MACE-MPA-0 (machine-learned potential) predicts that Cu2ZnZrSe4 [I-42m, no. 121] (+3% shear strain between [001] and [100]) has an E_strained − E_unstrained of 0.583 meV/atom and a shearing stress (τ) of 0.269 GPa.
HISS gives TiNi2Si2 [Fmmm, no. 69] a density of states N(E) averaged over approximately EF ± 0.4 eV of 0.440 states/eV per atom and a largest normal-mode wavenumber at the simulation cell's Brillouin-zone center of 572.0 cm⁻¹.
DFT-r2SCAN gives MgZn3Hg2O6 [Pm, no. 6] an atomic volume of 12.0 A^3/atom.
DFT-PBEsol gives NaCd2InSe3S [Cm] a computed minimum vertical band gap of 1.009 eV.
DFT (LDA) predicts that Mg2RhIn3 [R-3m, no. 166] has an atomic volume of 20.3 A^3/atom.
DFT-r2SCAN gives HfPb2GeO8 [Cmm2] (on the lattice of HfSn2GeO8) a computed minimum vertical band gap of 1.452 eV.
rMGGAC gives Ba2InPO6 [Fm-3m, no. 225] (+2.25% biaxial strain in the (001) plane, other dimensions held) a computed band gap Eg of 1.05 eV.
DSH predicts that RbLaO2 [R3m, no. 160] has a computed minimum vertical band gap of 6.617 eV.
DFT-PBEsol predicts that MnP-type WP [Pnma, no. 62] (+1% uniaxial strain along [100]) has an atomic volume of 14.3 A^3/atom. In experiments on unstrained WP (Pnma), the volume is 14.39 Å³/atom (diffraction).
optB88-vdW gives ScPd6Sb [P4/mmm] a heat of formation of -0.61 eV atom⁻¹.
SCAN gives SrBi2O6 [P-31m, no. 162] an atomic volume of 16.0 A^3/atom. In the lab, it shows a volume of 15.77 Å³/atom (diffraction).
GFN1-xTB (tight binding) gives In3Ga2Al2P7 [I-4m2, no. 119] an atomic volume of 23.6 A^3/atom.
PET-OMAD-S (machine-learned potential) gives NaCaTeI [R3m, no. 160] an elastic stiffness constant C44 of 8.95 GPa, a Poisson's ratio (Hill) of 0.273, a polycrystalline longitudinal elastic wave velocity vl of 2.837 km/s, a transverse acoustic velocity vT in polycrystalline form of 1.585 km/s and a θD from the mean sound velocity of 163.9 K.
HSE06+D3(BJ) predicts that Ti2S3Se [C2/m, no. 12] has a heat of formation of -1.51 eV atom⁻¹.
DFT-HSE06 predicts that MnO [P63mc, no. 186] (on the lattice of CdO) has a computed band gap Eg of 0.70 eV. In experiments on unstrained MnO (Fm-3m), the band gap is 3.7 eV.
DFT-r2SCAN gives MgZn2S2Te [Imm2, no. 44] (-1.6% uniaxial strain along [100]) an E_strained − E_unstrained of 1.507 meV/atom and a uniaxial normal stress (compression negative) of -1.263 GPa.
DFT-r2SCAN predicts that EuGe2-type BaSi2 (at 2 GPa) (remark: doubtful) has a mean magnitude of the group velocity on the Fermi surface of 5.755 10⁵ m/s.
DFT-r2SCAN gives LaYCu2S4 [P-3m1, no. 164] a one-third of the trace of the high-frequency dielectric tensor of 5.101, a long-wavelength index of refraction (isotropic average) of 2.259 and a birefringence (ne − no) of 0.193.
GLLB-SC gives wurtzite InP (-2.4% biaxial strain in the (11-20) plane, other dimensions held) a computed band gap Eg of 1.77 eV. When InP (P63mc) is measured, the band gap is 1.42 eV (nanostructure, 300 K, photoluminescence).
DFT-r2SCAN gives Sc3In3YN7 [R3m, no. 160] a heat of formation of -1.16 eV atom⁻¹.
DFT-r2SCAN predicts that HfZr2Pd [P4/mmm, no. 123] (remark: doubtful) has a c-axis Drude plasma frequency of 3.608 eV and a (ρλ)_c of 14.28 10⁻¹⁶ Ω m².
PET-MAD-S 1.6 (machine-learned potential) predicts that Tl2SCl6 [Immm] (on the lattice of K2SCl6) (remark: without LO-TO splitting) has a highest optical phonon frequency at Γ of 358 cm⁻¹.
DFT-HSE06 gives MgMnPt2 [Cmmm, no. 65] a magnetic moment of 1.18 Bohr magnetons per atom.
MS-PBEl gives WAlB4 [P6/mmm, no. 191] a heat of formation of -0.06 eV atom⁻¹.